AsGa$_4$Sb$_3$ (Cmmm)
functional: DFT-PBEsol
remark: doubtful: it relaxed to a cell whose proportions differ from the given one's by over 8%
electronic density of states near the Fermi level (within about 0.2 eV): 0.478 states/eV per atom

Ge$_3$PdPt$_3$Si (Pm), biaxial ε$_∥$ = -1.5%, (001) plane
functional: PET-OMAD-S (machine-learned potential)
cell volume per atom: 15.5 Å^3/atom

wurtzite CdS (P63mc), -2.4% uniaxial strain along [0001]
functional: DFT-PBEsol
cell volume per atom: 24.5 Å^3/atom
experimental value: unstrained CdS (P63mc): volume 25.12 Å³/atom (diffraction)

CdSiCTe (P3m1)
functional: MACE-MPA-0 (machine-learned potential)
remark: without LO-TO splitting
highest Γ-point phonon frequency: 650 cm-1

N$_3$NbTaV (P-6m2), P-6m2 ordering, 14% unlike pairs
functional: DFT-PBE
electronic density of states near the Fermi level (within about 0.4 eV): 0.143 states/eV per atom

AsB$_4$N$_3$ (P-6m2)
functional: rev-vdW-DF2
ΔH$_f$: 0.18 eV/atom

B$_6$InP$_7$ (Fmm2)
functional: PBE+D3(BJ)
cell volume per atom: 16.7 Å^3/atom

Li$_3$Zn (Fm-3m), lattice parameters set to Li$_3$Au values
functional: DFT-PBEsol
remark: without LO-TO splitting
highest Γ-point phonon frequency: 396 cm-1